DFT results

We ran PBEsol on MgCd2SnO4 (Imm2) (at 15 GPa) and found that its average DOS within approximately ±0.2 eV of the Fermi level is 0.144 states/eV per atom.

We ran LDA on the uranium gold germanide UAu2Ge2 (I4/mmm) (remark: not the ground state) and found that its average DOS within approximately ±0.2 eV of the Fermi level is 1.909 states/eV per atom, its spin polarisation in the vicinity of the Fermi level is 81.59 % and its maximum local spin moment is 2.326 Bohr magnetons.

We ran r²SCAN-L on HfSiO4 (I41/amd) (+0.5% biaxial strain in the (001) plane) and found that its average volume per atom is 10.8 Å³/atom. Measurements on unstrained HfSiO4 (I41/amd) find a volume of 10.73 Å³/atom (diffraction).

When the cesium silver gold selenide CsAgAu2Se2 (C2/m) (C2/m configuration, 67% heteroatomic pairs) is calculated with r2SCAN, the calculated energy gap is 1.85 eV.

When Ca4Sb2S (I-42d) (+0.5% biaxial strain parallel to (001)) is calculated with HSE06, the calculated energy gap is 1.77 eV.

We ran PBEsol on the Nb-Ni-Cu compound Nb6NiCu (Pm-3) and found that its average DOS within approximately ±0.2 eV of the Fermi level is 1.309 states/eV per atom, its Voigt–Reuss–Hill shear modulus is 80.93 GPa, its VRH-averaged elastic modulus E is 212.7 GPa, its elastic modulus C11 is 357.9 GPa, its elastic modulus C12 is 106.7 GPa and its elastic modulus C44 is 59.86 GPa.

We ran rVV10 on C6H14S5 (C2) (external pressure of 3 GPa) and found that its average electron effective mass is 1.05 mₑ.

We ran LDA on SrAg2Sn2 (P4/nmm) (remark: doubtful) and found that its average DOS within approximately ±0.2 eV of the Fermi level is 0.469 states/eV per atom.

When perovskite SrFeO3 (+2% biaxial strain parallel to (111)) is calculated with PBEsol, the total magnetic moment per atom is 0.69 μB per atom. As measured, unstrained SrFeO3 (Pm-3m) has a saturation moment per atom of 0.7 μB (in a saturating field, 4 K, pulsed-field magnetization along [111]).

When the iron cobalt boride FeCo2B (Pnma) is calculated with PBEsol+DMFT, the calculated energy gap is 0.00 eV.

We ran HSE06 on the Zr-Ni-Cu compound Zr4NiCu (I422) and found that its calculated energy gap is 0.00 eV.

We ran WC on Ta5C3As2 (R-3m) and found that its average DOS within approximately ±0.2 eV of the Fermi level is 0.406 states/eV per atom.